Computed values

We ran MS2 on SrRuSe3 in Pm-3m, cubic and found that its volume is 24 Å³ per atom.

When Sr2Mg3As2O2 in I4/mmm, tetragonal is calculated with GGA-PBEsol, the volume is 18 Å³ per atom.

We ran PET-OMat-S (machine-learned potential) on HfTi4C2N3 in R3m, rhombohedral ((0001) in-plane biaxial strain of +0.5%) and found that its volume is 10 Å³ per atom.

We ran PET-OMat-S (machine-learned potential) on ordered Ta0.5Nb0.5Co2 in F-43m, cubic ([001] axis strained uniaxially by -1.6%) and found that its volume is 13 Å³ per atom.

We ran GGA-PBE on HgZnSeTe in R3m and found that its volume is 30 Å³ per atom.

When NiSi in Pmmn, orthorhombic is calculated with r²SCAN, the volume is 11 Å³ per atom. In the lab, NiSi (Pnma) shows a volume of 12.10 Å³/atom (diffraction).

We ran MACE-MPA-0 (machine-learned potential) on Mg2CdZn3O6 in P3m1 (+2% biaxial strain in the (0001) plane) and found that its volume is 13 Å³ per atom.

When SiTa in I-4m2 is calculated with GGA-PBE, the volume is 17 Å³ per atom.

We ran PBE+D3(BJ) on ordered WS1.5Se0.5 in P-6m2, hexagonal (P-6m2 chemical order, 20% hetero-pairs) and found that its volume is 18 Å³ per atom.

When NiCuAl2 in P4/mmm, tetragonal ((001) in-plane biaxial strain of -2%) is calculated with GGA-PBE, the volume is 13 Å³ per atom.

When CdZnSi2O6 in R3 is calculated with GGA-PBEsol, the volume is 10 Å³ per atom.

When ordered PtGe0.5Si0.5 in Pmc2_1, orthorhombic is calculated with GGA-PBE, the volume is 16 Å³ per atom.

When GeHfO4 in F-43m, cubic is calculated with PET-MAD-S 1.6 (machine-learned potential), the volume is 25 Å³ per atom. In the lab, GeHfO4 (I41/a) shows a volume of 10.34 Å³/atom (diffraction).

We ran SevenNet-l3i5 (machine-learned potential) on Mo2CoNiP2 in P-62m, hexagonal (pressure: 3 GPa) and found that its volume is 12 Å³ per atom.

When alpha-Sn (pressure: 6 GPa) is calculated with GFN1-xTB (tight binding), the volume is 32 Å³ per atom. In experiments on Sn (Fd-3m) at ambient pressure, the volume is 34.19 Å³/atom (diffraction).

We ran GGA-PBEsol on ordered HgS0.4Se0.4Te0.2 in R3m, rhombohedral and found that its volume is 29 Å³ per atom.

We ran PBE+D3(BJ) on chalcopyrite AgAlSe2 in I-42d, tetragonal and found that its volume is 24 Å³ per atom. Experiment gives AgAlSe2 (I-42d) a volume of 23.83 Å³/atom (diffraction).

We ran GGA-PBE on Tm2V17B2 in C2/m, monoclinic and found that its volume is 15 Å³ per atom.

We ran GGA-PBE on CuZn4O5 in Imm2, orthorhombic (remark: doubtful: the run may have ended in a false, metastable or unconverged electronic or spin state) and found that its volume is 12 Å³ per atom.

We ran GGA-PBE on AlSbP2F2 in P2/m and found that its volume is 20 Å³ per atom.

We ran GGA-PBEsol on Hf2TiMoSi4 in Pmm2 and found that its volume is 16 Å³ per atom.

We ran PET-MAD-S 1.6 (machine-learned potential) on KSr2AsBr2 in P-6m2, hexagonal and found that its volume is 34 Å³ per atom.

We ran GGA-PBE on In5PS4Cl2 in Amm2, orthorhombic and found that its volume is 30 Å³ per atom.

When ordered V3Ge0.5Si0.5 in Pm-3, cubic is calculated with SevenNet-0 (machine-learned potential), the volume is 13 Å³ per atom.

When ordered Mg0.2Cd0.2Zn0.6Se in R3m, rhombohedral is calculated with GGA-PBE, the volume is 25 Å³ per atom.

We ran SevenNet-l3i5 (machine-learned potential) on Au5CuSn6 in P-3m1, trigonal ((0001) in-plane biaxial strain of +1.6%) and found that its volume is 23 Å³ per atom.

We ran PET-OMat-S (machine-learned potential) on InSb in P63/mmc and found that its volume is 30 Å³ per atom. Measurements on InSb (F-43m) find a volume of 33.85 Å³/atom (diffraction).

When 15R-SiC ((0001) in-plane biaxial strain of -1.5%) is calculated with GGA-PBEsol, the volume is 10 Å³ per atom. Experiment gives unstrained SiC (P3m1) a volume of 10.33 Å³/atom (diffraction).

We ran PET-OMAD-S (machine-learned potential) on LiPtGa2 in Fm-3m, cubic and found that its volume is 14 Å³ per atom. In experiments on it, the volume is 13.87 Å³/atom (diffraction).

We ran GGA-PBEsol on alpha-AlH3 ((0001) in-plane biaxial strain of -0.8%) and found that its volume is 8 Å³ per atom. In experiments on unstrained AlH3 (Pnnm), the volume is 9.52 Å³/atom (293 K, diffraction).

When Ca2CrMoO8 in I-4m2 is calculated with r²SCAN (remark: doubtful), the volume is 14 Å³ per atom.

When RuCo in Cm, monoclinic is calculated with GGA-PBEsol, the volume is 12 Å³ per atom.